With HSE06, we obtain for tetragonal Ag$_2$BiO$_4$ (#88) a largest atomic magnetic moment of 0.25 Bohr magnetons and a saturation magnetization of 0.13 T. Calculations on LaOI (I4/mmm) with an estimate of Ce³⁺'s light (PBEsol ΔSCF and a learned potential's force constants) yield an estimated Stokes shift for trivalent cerium of 0.16 eV and an estimated spectral width of each of the two luminescence bands of trivalent cerium at 300 K of 166 meV. Calculations on the (221) surface of Pd3Pb (Pm-3m) with r2SCAN yield a work function of 4.40 eV. With r2SCAN, we obtain for η-Nb$_3$Cr$_3$C a modulus of elasticity in shear of 133 GPa and a Young's modulus of elasticity of 340 GPa.